PBE gives wurtzite zinc oxide a mean atomic volume of 12.4 Å³/atom. In the lab, it shows a volume of 11.90 Å³/atom (298 K, diffraction).
rev-vdW-DF2 predicts that Sn₂Si₃C₄Ge (space group R3m) (under an applied pressure of 1.5 GPa) has a mean atomic volume of 14.6 Å³/atom.
SCAN gives MgZn₃O₄ (space group Pmm2) (biaxial ε∥ = +1.5%, (001) plane) an average electron effective mass of 0.24 mₑ.
PBEsol predicts that ReRu (space group P3̄m1) has a mean atomic volume of 14.0 Å³/atom.
r²SCAN gives Mo₃C₂ (space group Pnma) (remark: doubtful: it includes the strain energy of another functional's geometry) a ΔHf of -0.06 eV/atom. In the lab, Mo3C2 (phase not stated) shows a formation enthalpy of -64 kJ/mol, or -0.133 eV/atom.
PET-OMat-S (machine-learned potential) gives Ta₃Ge₂Si₄ (space group C2) (under uniaxial strain of +1% in the [100] direction) an energy difference ΔE with respect to the unstrained lattice of 1.400 meV per atom and a longitudinal stress in uniaxial tension (+) or compression (−) of 2.803 GPa.
HSE06@PBE predicts that Cd2ZnSTe2 (space group Imm2) (+2% biaxial strain in the (001) plane) has a calculated bandgap of 1.59 eV.
SevenNet-0 (machine-learned potential) gives ZrVN₂ (space group P4/mmm) (remark: without LO-TO splitting) a highest-frequency Γ mode without LO–TO splitting of 462 cm⁻¹.
PBE predicts that Mn2STe (space group P-6m2) (+3.6% shear strain between [11-20] and [0001]) (remark: doubtful) has a density of electronic states g(E) within roughly 0.2 eV on either side of the Fermi level of 0.134 states/eV per atom.
PBEsol gives YSc₄GaN₆ (space group Cmmm) (+1.6% (010) biaxial strain, out-of-plane dimension fixed) an energy difference ΔE with respect to the unstrained lattice of 8.295 meV per atom and a ⟨σ∥⟩ (tension positive) of 6.885 GPa.
PBE gives MnFeTe₂ (space group P3̄m1) (under uniaxial strain of -0.5% in the [0001] direction) a total magnetic moment per atom of 1.24 μ_B/atom.
PBE predicts that Pt2NiPdGe2Si2 (space group Pm) (remark: doubtful: it includes the strain energy of another functional's geometry) has a ΔHf of -0.48 eV/atom.
PBE predicts that CrCo₄Si₂ (space group Pnma) has an a of 4.884 angstrom, a b of 3.739 angstrom and a c-axis length of 16.74 angstrom.
PBE+D3(BJ) predicts that Ga₄SeS₃ (space group P3m1) has an a of 3.632 angstrom, a c-axis length of 15.51 angstrom, a mass density of 4.254 g/cm3, an average nearest-neighbor distance of 2.375 angstrom, a smallest first-neighbour distance of gallium of 2.352 angstrom and a distance from Ga to its farthest first-shell neighbor of 2.447 angstrom.
GFN1-xTB (tight binding) gives InGa₄YN₆ (space group Cm) (remark: without LO-TO splitting) a highest-frequency Γ mode without LO–TO splitting of 600 cm⁻¹.
PBEsol gives diiron silicide (space group P6₃/mmc) (under an applied pressure of 3 GPa) a mean atomic volume of 10.8 Å³/atom.
GFN1-xTB (tight binding) gives 3R graphite (carbon) (R3̄m starting geometry (form 1)) a bulk modulus B0 of 181 GPa. Experiment gives C (diamond, Fd-3m) a bulk modulus of 445 GPa (adiabatic).
revTPSS predicts that sodium yttrium fluoride (space group R3̄m) (remark: doubtful) has a hole conductivity effective mass (directional harmonic mean) of 2.250 mₑ.
r²SCAN+rVV10 gives Sn₃S₅Se (space group P3m1) (under an applied pressure of 1.5 GPa) an average electron effective mass of 0.37 mₑ.
HSE06 predicts that a sheet of As2Te3 (+0.75% uniaxial strain along a shortest lattice vector) has an ionisation energy of 5.02 eV.
PBE gives NbW₃S₄Se₄ (space group Pm) (under uniaxial strain of +0.75% in the [010] direction) a density of electronic states g(E) within roughly 0.4 eV on either side of the Fermi level of 0.240 states/eV per atom.
PBEsol predicts that a 2D sheet of WSTe (biaxial strain ε∥ = +1%) (remark: doubtful) has an ionisation energy of 4.28 eV.
PBEsol predicts that MgCuSn (space group F4̄3m) has a bulk modulus B0 of 73 GPa.
PBEsol gives VNbO₄ (space group Cmmm) (non-spin-polarized) an a of 6.635 angstrom, a b of 6.715 angstrom, a c-axis length of 2.857 angstrom, a mass density of 5.423 g/cm3 and an average nearest-neighbor distance of 1.944 angstrom.
PBE+D3(BJ) gives In4Se3S (space group P3m1) (-1% biaxial strain in the (0001) plane) a mean atomic volume of 28.3 Å³/atom.
PBE gives Cd₂SSe (space group C2/m) an a of 13.19 angstrom, a b of 3.967 angstrom, a c-axis length of 6.933 angstrom, a mass density of 6.257 g/cm3, an average nearest-neighbor distance of 2.685 angstrom and a conventional-cell β of 100.6 deg.
LDA gives BiIn3O6 (space group R3) a bulk modulus B0 of 153 GPa.
PBE gives KNaSbNbO6 (space group F-43m) (+3% biaxial strain in the (110) plane, other dimensions held) a minimum optical phonon frequency ω_min at the Γ point (imaginary modes negative) of 52.97 cm⁻¹, a direction-averaged optical dielectric constant of 5.073 and a static refractive index n(0) averaged over directions of 2.252.
PET-MAD-S 1.6 (machine-learned potential) gives TaWSi₄ (space group Cmmm) (under uniaxial strain of -2.25% in the [001] direction) a mean atomic volume of 13.6 Å³/atom.
TPSS predicts that a sheet of Bi4S3Se3 (remark: doubtful: it includes the strain energy of another functional's geometry) has a ΔHf of -0.37 eV/atom.
PET-OMat-S+D3(BJ) (machine-learned potential) gives NbCl₂I₂ (space group Immm) a VRH shear modulus G of 10.74 GPa, a VRH Young's modulus of 26.50 GPa, a Γ-point frequency of the computational cell's topmost phonon branch of 358.4 cm⁻¹ and a polycrystalline Poisson's ratio ν (Hill average) of 0.234.
rigid-ion Morse (force field) gives strontium titanate (space group P6₃/mmc) (biaxial ε∥ = +1.2%, (0001) plane) an energy difference ΔE with respect to the unstrained lattice of 3.431 meV per atom and a ⟨σ∥⟩ (tension positive) of 3.582 GPa.